DFT results

Task: estimate the HSE06@PBE result for AlGa₂InO₆ [R3, #146] (+1% biaxial strain in the (0001) plane, other dimensions held).
Answer: computed smallest valence-to-conduction band gap at the same k-point 3.895 eV

Task: estimate the HSE03 result for boron arsenide (BAs) [Fmm2, #42].
Answer: computed smallest valence-to-conduction band gap at the same k-point 0.952 eV
Measurements on BAs (zinc blende, F-43m) find a smallest direct gap of 4.12 eV (300 K, spectroscopic ellipsometry).

Task: estimate the GLLB-SC result for zinc(II) oxide (ZnO) [P6₃mc, #186].
Answer: computed smallest valence-to-conduction band gap at the same k-point 2.137 eV
Measurements on ZnO (wurtzite, P63mc) find a band gap of 3.2 eV.

Q: What does DFT-PBE give for Ag₂BaSe₂ [I4/mmm, #139] (+1% biaxial strain in the (001) plane)?
A: The computed smallest valence-to-conduction band gap at the same k-point is 0.489 eV.

Task: estimate the DFT-HSE06 result for hafnium tetrachloride (HfCl₄) [P2/c, #13].
Answer: computed smallest valence-to-conduction band gap at the same k-point 5.271 eV

Task: estimate the DFT-HSE06 result for Zn₄Hg₂Se₃Te₃ [P3m1, #156].
Answer: computed smallest valence-to-conduction band gap at the same k-point 0.280 eV

Q: What does WC give for a sheet of WS2 (+1% uniaxial strain along a shortest lattice vector)?
A: The computed smallest valence-to-conduction band gap at the same k-point is 1.746 eV.

Q: What does rSCAN give for ReO3-type tungstic oxide (-2% biaxial strain in the (001) plane)?
A: The computed smallest valence-to-conduction band gap at the same k-point is 1.572 eV.
As measured, unstrained WO3 (P21/c) has a smallest direct gap of 3.5 eV (direct optical gap, photoelectrochemical).

Q: What does DFT-HSE06 give for Sn₂Ti₂S₇Se [P3m1, #156]?
A: The computed smallest valence-to-conduction band gap at the same k-point is 0.614 eV.

Task: estimate the HSE03 result for scandium aluminate (ScAlO₃) [R3c, #161].
Answer: computed smallest valence-to-conduction band gap at the same k-point 6.542 eV

Q: What does rSCAN give for titania (TiO₂) [Fd3̄m, #227] (+2.25% biaxial strain in the (001) plane)?
A: The computed smallest valence-to-conduction band gap at the same k-point is 3.859 eV.
When unstrained TiO2 (anatase, I41/amd) is measured, the smallest direct gap is 3.98 eV (experiment quoted from earlier work).

Q: What does rSCAN give for GaAuAsCl [I2₁2₁2₁, #24]?
A: The computed smallest valence-to-conduction band gap at the same k-point is 0.925 eV.

Task: estimate the PBE0@PBE result for caesium hexafluorosilicate (Cs₂SiF₆) [Fm3̄m, #225].
Answer: computed smallest valence-to-conduction band gap at the same k-point 10.23 eV

Q: What does PBE+D3 give for CsH₂SbO₄ [P2₁, #4] (on the lattice of CsH2PO4)?
A: The computed smallest valence-to-conduction band gap at the same k-point is 2.889 eV.

Q: What does RPBE give for antifluorite disodium sulfide (+0.8% biaxial strain in the (001) plane)?
A: The computed smallest valence-to-conduction band gap at the same k-point is 2.460 eV.

Task: estimate the HSE06@PBE result for GaAlO3 [Cm].
Answer: computed smallest valence-to-conduction band gap at the same k-point 5.131 eV
In experiments on GaAlO3 (alloy, R-3c), the band gap is 6.45 eV (film, XPS energy-loss onset).

Q: What does PBE+D3(BJ) give for zinc-blende cadmium(II) sulfide?
A: The computed smallest valence-to-conduction band gap at the same k-point is 1.097 eV.
In the lab, CdS (F-43m) shows a band gap of 2.4 eV (sphalerite).

Task: estimate the PBE0 result for NbTaO₅ [Pm, #6] (-1.5% uniaxial strain along [100]).
Answer: computed smallest valence-to-conduction band gap at the same k-point 4.316 eV

Task: estimate the DFT (LDA) result for titanium monocarbide (TiC) [P3m1, #156] (remark: doubtful: the gap is so narrow that the bands may be crossed or inverted).
Answer: computed smallest valence-to-conduction band gap at the same k-point 0.419 eV

Q: What does GLLB-SC give for SnO2 [C2/c]?
A: The computed smallest valence-to-conduction band gap at the same k-point is 3.403 eV.
Experiment gives SnO2 (P42/mnm) a band gap of 3.6 eV (bulk).

Q: What does DFT-r2SCAN give for ZnMg₃O₄ [Cmmm, #65]?
A: The computed smallest valence-to-conduction band gap at the same k-point is 4.236 eV.

Task: estimate the HSE06@PBE result for P₂MoO₈ [Pnnm, #58].
Answer: computed smallest valence-to-conduction band gap at the same k-point 2.880 eV

Task: estimate the PBE0@PBE result for HfSnSi2O8 [I-4m2].
Answer: computed smallest valence-to-conduction band gap at the same k-point 5.153 eV

Q: What does DFT-PBEsol give for CuRb₃O₂ [P2₁/c, #14] (+6.75% shear strain between [100] and [010])?
A: The computed smallest valence-to-conduction band gap at the same k-point is 1.507 eV.

Task: estimate the DFT-PBEsol result for an ultrathin sheet of Ga₄Te₂SeS.
Answer: computed smallest valence-to-conduction band gap at the same k-point 0.979 eV

Task: estimate the HSE06@PBE result for HfZrSi2O8 [Amm2] (at 1.5 GPa).
Answer: computed smallest valence-to-conduction band gap at the same k-point 4.787 eV

Q: What does GLLB-SC give for wurtzite InP [P63mc] (+3.6% uniaxial strain along [0001])?
A: The computed smallest valence-to-conduction band gap at the same k-point is 1.141 eV.
Measurements on InP (P63mc) find a band gap of 1.42 eV (nanostructure, 300 K, photoluminescence).

Q: What does GW (G0W0 from PBEsol) give for lithium hydride (LiH) [Fm3̄m, #225] (+2% uniaxial strain along [111])?
A: The computed smallest valence-to-conduction band gap at the same k-point is 4.738 eV.

Task: estimate the PBE+D3(BJ) result for BiAlCa₂O₆ [Fm3̄m, #225] (at 6 GPa).
Answer: computed smallest valence-to-conduction band gap at the same k-point 1.196 eV

Q: What does HSE06@PBE give for Zn2SeTe [P3m1] (+3% shear strain between [1-100] and [0001])?
A: The computed smallest valence-to-conduction band gap at the same k-point is 1.347 eV.
In experiments on unstrained ZnSe0.5Te0.5 (alloy, F-43m), the band gap is 2.3 eV.

Task: estimate the DFT-HSE06 result for TlScS₂ [P6₃/mmc, #194] (+2% biaxial strain in the (10-10) plane).
Answer: computed smallest valence-to-conduction band gap at the same k-point 2.772 eV

Task: estimate the HSE06@PBE result for potassium hexafluoroarsenate (KAsF₆) [R3̄, #148].
Answer: computed smallest valence-to-conduction band gap at the same k-point 7.728 eV